{"compound": "SnC2Si9", "space_group": "P3", "method": "MACE-MPA-0 (machine-learned potential)", "E_f [eV per atom]": 0.20}
{"compound": "tetragonal In4AsP2N", "space_group": "P-42m, #111", "method": "DFT (PBEsol)", "E_f [eV per atom]": -0.05}
{"compound": "monoclinic Hf-Au-Zn compound Hf4AuZn", "space_group": "C2/m, #12", "method": "optB88-vdW", "remark": "doubtful: it includes the strain energy of another functional's geometry", "E_f [eV per atom]": -0.33}
{"compound": "monoclinic sodium palladium platinum arsenide (Na4PdPtAs4)", "space_group": "C2/m, #12", "method": "DFT (r2SCAN)", "remark": "doubtful: it includes the strain energy of another functional's geometry", "E_f [eV per atom]": -0.53}
{"compound": "zinc-blende BP", "method": "DFT (PBE)", "E_f [eV per atom]": -0.43, "experiment": "formation enthalpy = -115 kJ/mol, or -0.598 eV per atom (give or take 0.024, from β-rhombohedral boron and white phosphorus, at 298 K, by fluorine combustion calorimetry)"}
{"compound": "monoclinic Al4InAs3Sb2", "space_group": "Cm, #8", "method": "DFT (PBEsol)", "E_f [eV per atom]": -0.25}
{"compound": "hexagonal Ti-Nb-Fe compound TiNbFe4", "space_group": "P6_3mc, #186", "method": "DFT (LDA)", "E_f [eV per atom]": -0.37}
{"compound": "monoclinic cadmium mercury zinc sulfide (CdHgZn2S4)", "space_group": "Pm, #6", "method": "DFT (LDA)", "E_f [eV per atom]": -0.67}
{"compound": "Sb2S3", "system": "sheet", "method": "DFT (PBE)", "remark": "doubtful: it includes the strain energy of another functional's geometry", "E_f [eV per atom]": -0.21}
{"compound": "monoclinic lanthanum manganese iridium arsenide (LaMn2Ir2As12)", "space_group": "C2/m, #12", "method": "DFT (PBEsol)", "E_f [eV per atom]": -0.44}
{"compound": "hexagonal Co-Cu compound CoCu", "space_group": "P-6m2, #187", "method": "DFT (r2SCAN)", "remark": "doubtful: it includes the strain energy of another functional's geometry", "E_f [eV per atom]": 0.11}
{"compound": "monoclinic BiSbSTe2", "space_group": "C2/m, #12", "method": "DFT (LDA)", "remark": "doubtful: it includes the strain energy of another functional's geometry", "E_f [eV per atom]": -0.25}